Calculated properties

Calculations on SrCu2O3 in Cmmm with r²SCAN yield a length of lattice vector a of 3.934 Å, a b-axis length of 11.46 Å, a length of lattice vector c of 3.511 Å, a calculated density of 5.512 g cm⁻³, an average nearest-neighbor distance of 2.009 Å and an average distance between Sr and its 8 nearest neighbours of 2.631 Å. As measured, SrCu2O3 (Cmmm) has a = 3.931, b = 11.563, c = 3.493 Å (powder, diffraction, on the paper's own axes).